First-principles data

Calculations on 3C-elemental silver with DFT (PBEsol) yield a mean atomic volume of 16.6 Å3/atom. Experiment gives it a volume of 17.06 Å³/atom (diffraction).